First-principles data

CuMgSe2 (No. 156) by GGA-PBE => crystal density 4.279 g cm⁻³, mean nearest-neighbour (NN) spacing 2.458 angstrom, lattice constant a 4.031 angstrom, c-axis lattice parameter 6.778 angstrom, avg. NN distance at the Cu site (4 neighbors) 2.437 angstrom
C2HfW (No. 166) by LDA => crystal density 14.69 g cm⁻³, mean nearest-neighbour (NN) spacing 2.201 angstrom, lattice constant a 3.133 angstrom, c-axis lattice parameter 15.41 angstrom, avg. NN distance at the Hf site (6 neighbors) 2.255 angstrom
BiIO2Sr (No. 63), (010) biaxial strain, ε = +1% by r2SCAN+D4 => cell volume per atom 23.2 Å^3/atom; vs measured: unstrained BiIO2Sr (Cmcm): volume = 22.80 Å³/atom (diffraction)
Al2LaO6Y (No. 121), uniaxially strained by +0.5% along [001] by GGA-PBEsol => cell volume per atom 10.4 Å^3/atom